Crystal  Symmetry  Functional  Volume [Å³ per atom]  experiment
PdNi4  I4/mmm  MEAM (force field)  11.8  -
Hf2RuZn  P4/mmm  r2SCAN meta-GGA  17.3  -
Co2Ge3Si  Aem2  r2SCAN meta-GGA  13.6  -
AgCu6  Immm  EAM (force field)  12.7  -
Zr2Nb2Ta4SiGe3  I4mm  DFT (PBEsol)  17.4  -
Sc2BiSe  C2/m  PET-MAD-S 1.6 (machine-learned potential)  23.5  -
Sn3Sb6Te7Se5  P1  rev-vdW-DF2  30.4  -
SrCa2Zn2  Cmmm  DFT (PBEsol)  30.4  -
HfZr3InBi  Amm2  DFT (PBEsol)  22.2  -
HfWN  P3m1  r²SCAN+D3(BJ)  13.5  -
BaIrP  Cmce  r²SCAN+rVV10  24.4  -
V5Mo4Rh  P4/mmm  r²SCAN+rVV10  14.1  -
In4Ga2Te3Se3  Cm  r²SCAN+rVV10  30.8  -
Mn  P6_3/mmc  r2SCAN meta-GGA  10.4  Mn (I-43m): volume = 12.20 Å³/atom (diffraction)
melilite-type Sr2CdGe2OS6  -  r2SCAN meta-GGA  24.3  -
Cs2K4IBr5  Cmmm  PET-OMat-S (machine-learned potential)  44.9  -